MgO [Fm-3m], +3.6% biaxial strain in the (110) plane by hybrid DFT (HSE06) => theoretical Eg^dir 5.788 eV [experimental value: unstrained MgO (magnesia, Fm-3m): band gap = 7.8 eV]
scheelite-type barium tungstate [I41/a] by hybrid DFT (HSE06) => theoretical Eg^dir 6.465 eV
HgMg4SSe4 [R3m] by hybrid DFT (HSE06) => theoretical Eg^dir 1.704 eV
AlInO3 [R3m] by DD-PBE0 => theoretical Eg^dir 4.848 eV
Cd4PbS3Se2 [Imm2] by DFT (r2SCAN) => theoretical Eg^dir 2.059 eV
RuTeZr [F-43m] by DFT (LDA) => theoretical Eg^dir 1.267 eV
sulfur(IV) oxide (SO2) [Ama2] by hybrid DFT (HSE06) => theoretical Eg^dir 6.362 eV
CaSr2As2 [P-3m1] by DFT-PBEsol => theoretical Eg^dir 0.657 eV
Al3GaN4 [P-4m2], (100) in-plane biaxial strain of +2%, no out-of-plane cell relaxation by ωB97X => theoretical Eg^dir 9.465 eV [experimental value: Al0.75Ga0.25N (alloy, wurtzite, P63mc): band gap = 5.25 eV (film, 300 K, deep-UV photoluminescence)]
AlSb [F-43m], -2% biaxial strain in the (111) plane by TASK => theoretical Eg^dir 2.957 eV [experimental value: unstrained AlSb (F-43m): smallest direct gap = 2.22 eV (300 K, optical)]
MgSiTe4Tl2 [I-42m] by DFT (r2SCAN) => theoretical Eg^dir 1.014 eV
Ag2GeSTe2 [Cmc21] by hybrid DFT (HSE06) => theoretical Eg^dir 0.952 eV
BaTiO3 [Amm2], +1.5% shear strain between [001] and [010] by HISS => theoretical Eg^dir 4.861 eV [experimental value: unstrained BaTiO3 (P4mm): smallest direct gap = 3.05 eV (298 K, optical absorption)]
S5SeSn3 [P31m], (0001) in-plane biaxial strain of +0.75% by HSEsol => theoretical Eg^dir 2.178 eV
Cs2ZrBr5I [I4mm], -0.8% biaxial strain in the (100) plane by DD-RSH-CAM => theoretical Eg^dir 4.667 eV
SrSnN2 [I-42d], on the lattice of CaSnN2 by PBEsol+D3(BJ) (remark: doubtful: it relaxed to a cell whose proportions differ from the given one's by over 8%) => theoretical Eg^dir 1.680 eV